DFT results

Formula & Space group & Theory & Remark & Result & lab value \\
\hline
FeNi₃B₂ & Fmm2 & revTPSS & - & maximum local magnetic moment 1.87 Bohr magnetons; J_s 0.00 T; abs(P(E_F)) 0.00 %; energy gain of the FM state over the most stable alternative spin configuration -21 meV per magnetic atom & - \\
Ti₂VO₆ & P4₂/mnm & r2SCAN+rVV10 & - & maximum local magnetic moment 0.77 Bohr magnetons; J_s 0.00 T; energy gain of the FM state over the most stable alternative spin configuration -3 meV per magnetic atom & - \\
CuFe₂InSe₄ & I4̄2m & DFT (r2SCAN) & - & maximum local magnetic moment 3.27 Bohr magnetons; J_s 0.00 T; energy gain of the FM state over the most stable alternative spin configuration -152 meV per magnetic atom & - \\
GdAsO & Imm2 & DFT (r2SCAN) & - & maximum local magnetic moment 6.84 Bohr magnetons; J_s 0.00 T; abs(P(E_F)) 0.00 %; energy gain of the FM state over the most stable alternative spin configuration -5 meV per magnetic atom & - \\
Ti3O4 & Pnma & r2SCAN+U & - & maximum local magnetic moment 0.70 Bohr magnetons; J_s 0.00 T & - \\
Co3Te8 & R-3 & r2SCAN+rVV10 & - & maximum local magnetic moment 0.52 Bohr magnetons; J_s 0.04 T; abs(P(E_F)) 84 %; energy gain of the FM state over the most stable alternative spin configuration 5 meV per magnetic atom & - \\
TiVO₃ & R32 & r2SCAN+U & - & maximum local magnetic moment 1.92 Bohr magnetons; J_s 0.00 T; energy gain of the FM state over the most stable alternative spin configuration -64 meV per magnetic atom & - \\
ZnMnTi2O6 & R3 & r2SCAN+U & - & maximum local magnetic moment 4.13 Bohr magnetons; J_s 0.00 T; energy gain of the FM state over the most stable alternative spin configuration -6 meV per magnetic atom & - \\
NdCrS₃ & P2₁/c & DFT (r2SCAN) & 4f moments left out & maximum local magnetic moment 2.62 Bohr magnetons; J_s 0.00 T; energy gain of the FM state over the most stable alternative spin configuration -59.2 meV per magnetic atom & - \\
MnFe₆Ge₂ & P3̄m1 & DFT (r2SCAN) & - & maximum local magnetic moment 2.77 Bohr magnetons; J_s 0.00 T; abs(P(E_F)) 0.00 %; energy gain of the FM state over the most stable alternative spin configuration -16 meV per magnetic atom & - \\
KCuZnAs & R3m & r2SCAN+rVV10 & the magnetic order is undecided & maximum local magnetic moment 0.09 Bohr magnetons; J_s 0.09 T; abs(P(E_F)) 25 % & - \\
Mn₃Co₂ & I4/mmm & DFT (r2SCAN) & - & maximum local magnetic moment 3.31 Bohr magnetons; J_s 0.00 T; abs(P(E_F)) 0.00 %; energy gain of the FM state over the most stable alternative spin configuration -109 meV per magnetic atom & - \\
Nb6V3O11 & C2 & r2SCAN+U & - & maximum local magnetic moment 2.15 Bohr magnetons; J_s 0.00 T; energy gain of the FM state over the most stable alternative spin configuration -164 meV per magnetic atom & - \\
Mn₂Pd₅Sn & Pbam & DFT (r2SCAN) & - & maximum local magnetic moment 4.24 Bohr magnetons; J_s 0.00 T; abs(P(E_F)) 0.00 %; energy gain of the FM state over the most stable alternative spin configuration -5 meV per magnetic atom & - \\
Fe₃WO₆ & P1 & r2SCAN+U & the magnetic order is undecided & maximum local magnetic moment 3.41 Bohr magnetons; J_s 0.42 T; energy gain of the FM state over the most stable alternative spin configuration -25 meV per magnetic atom & - \\
Co₇Si₆O₁₂Cl₁₄ & P3 & r2SCAN+U+rVV10 & - & maximum local magnetic moment 2.66 Bohr magnetons; J_s 0.00 T; energy gain of the FM state over the most stable alternative spin configuration -1 meV per magnetic atom & - \\
Rb3PtIn & P-6m2 & DFT (r2SCAN) & - & maximum local magnetic moment 0.02 Bohr magnetons; J_s 0.01 T; abs(P(E_F)) 4 % & - \\
Nb8V & I4/mmm & DFT (r2SCAN) & - & maximum local magnetic moment 1.51 Bohr magnetons; J_s 0.00 T; abs(P(E_F)) 0.00 %; energy gain of the FM state over the most stable alternative spin configuration -40 meV per magnetic atom & - \\
Pb₄Bi₃Fe₂Cr₃O₁₆ & P3m1 & r2SCAN+U & - & maximum local magnetic moment 3.74 Bohr magnetons; J_s 0.00 T; energy gain of the FM state over the most stable alternative spin configuration -37 meV per magnetic atom & - \\
Sc₃BN & R3̄m & DFT (r2SCAN) & - & maximum local magnetic moment 0.07 Bohr magnetons; J_s 0.00 T; abs(P(E_F)) 1 % & - \\
Fe₃Pt & Pm3̄n & DFT (r2SCAN) & - & maximum local magnetic moment 3.05 Bohr magnetons; J_s 2.06 T; abs(P(E_F)) 50 %; energy gain of the FM state over the most stable alternative spin configuration 243 meV per magnetic atom & Fe3Pt (Cu3Au type, Pm-3m): saturation moment per atom 2.24 μB (0 K, ordered state); Fe3Pt (Pm-3m): ordered moment 2.7 μB (for Fe) \\
TiFe3Co8Al4 & Pm-3m & DFT (r2SCAN) & - & maximum local magnetic moment 2.96 Bohr magnetons; J_s 1.01 T; abs(P(E_F)) 99 %; energy gain of the FM state over the most stable alternative spin configuration 137 meV per magnetic atom & - \\
SrMn2Bi2 & P-3m1 & hybrid DFT (HSE06) & - & maximum local magnetic moment 4.54 Bohr magnetons; J_s 0.00 T & - \\
α-MnTe & P63/mmc & r2SCAN+U & - & maximum local magnetic moment 4.54 Bohr magnetons; J_s 0.00 T; energy gain of the FM state over the most stable alternative spin configuration -77 meV per magnetic atom & ordered moment 5 μB (NiAs type, for Mn) \\